DFT results

[SCAN] WTi [Cmmm, #65]: calculated E_gap = 0.00 eV
[HSE06] NiIr2 [P-3m1, #164], uniaxial [11-20] strain of +2%: calculated E_gap = 0.00 eV
[r²SCANh] HgZn2CdSe3Te [Cm, #8]: calculated E_gap = 0.86 eV
[r²SCAN] CsHSe3 [P21]: calculated E_gap = 1.33 eV
[GW (G0W0 from r²SCAN)] YNaF4 [P4/mmm, #123]: calculated E_gap = 10.79 eV
[HSE06] FeAsS4 [C2/m, #12] (remark: not the ground state): calculated E_gap = 0.77 eV
[HSE06] La4Ba3S9 [R3, #146]: calculated E_gap = 3.36 eV
[r²SCAN] SnPb2STe2 [P3m1, #156], at 6 GPa: calculated E_gap = 0.31 eV
[HSE06] Sn6S3TeSe2 [Cm, #8]: calculated E_gap = 0.39 eV
[GW (G0W0 from r²SCAN)] hexagonal diamond Si, (10-10) biaxial strain, ε = -1.5%: calculated E_gap = 0.76 eV [expt.: unstrained Si (4-layer polytype, P63/mmc): band gap = 1.2 eV (optical transmission)]
[evGW0@r²SCAN] MgIn2SnAs4 [I-42m], +1.5% biaxial strain in the (001) plane, other dimensions held: calculated E_gap = 0.70 eV
[PBEsol+D3(BJ)] AlCuF6 [R-3, #148]: calculated E_gap = 1.09 eV
[r²SCAN] Hf2Ru3Ni [R-3m]: calculated E_gap = 0.00 eV
[HSEsol] Lu3FeSb [Pm-3m]: calculated E_gap = 0.00 eV
[WC] Ag3Pt [Pm-3m, #221], at 4 GPa: calculated E_gap = 0.00 eV
[DD-RSH-CAM] AlInN2 [R3m, #160], +1.6% biaxial strain parallel to (10-10), zero out-of-plane strain: calculated E_gap = 1.82 eV [expt.: Al0.5In0.5N (alloy, wurtzite, P63mc): optical gap = 2.56 eV (film, sputtered on sapphire, degenerate n-type 10^20-10^21 cm-3, Burstein-Moss shifted)]
[GGA-PBEsol] Hf3BN2 [Immm, #71], (001) biaxial strain, ε = -1.5%: calculated E_gap = 0.00 eV
[PBEsol+DMFT] Pd2Lu2Ge [Immm, #71]: calculated E_gap = 0.00 eV
[HSE06] InCs3P2 [Ibam, #72]: calculated E_gap = 1.30 eV
[HSE06+D3(BJ)] SbSe2S3F [P1, #1]: calculated E_gap = 1.14 eV
[HSE06] LaPdSiN [P4/nmm]: calculated E_gap = 0.00 eV
[SCAN] Ga2InSb3 [Imm2, #44]: calculated E_gap = 0.00 eV
[PBEsol0] MgHg3SSe2Te [Cm]: calculated E_gap = 1.28 eV
[HISS] MoHfGe [Pnma, #62], uniaxial [010] strain of +0.5%: calculated E_gap = 0.00 eV
[HSE06] NaNS3 [R-3c, #167]: calculated E_gap = 0.00 eV
[r²SCAN] CaK2IBr3 [Cm, #8], uniaxial [010] strain of +2%: calculated E_gap = 4.27 eV
[HSE06] Co2Rh2SrBaAs4 [C222, #21]: calculated E_gap = 0.00 eV
[LDA (VWN)] AgPtY2 [Amm2, #38]: calculated E_gap = 0.00 eV
[HSE06+D3] 3R-WS2, -2.4% axial strain along [1-100] at fixed cross-section: calculated E_gap = 1.74 eV [expt.: unstrained WS2 (3R, R3m): optical gap = 2.07 eV]
[HSE06] ZnNiSc2 [Cmmm, #65]: calculated E_gap = 0.00 eV
[HSE06] BiTlS2 [R3m, #160], constrained to the TlBiSe2 lattice: calculated E_gap = 1.55 eV [expt.: unstrained BiTlS2 (R-3m): band gap = 0.4 eV]
[rVV10] AgCaTeI [R-3m, #166]: calculated E_gap = 1.70 eV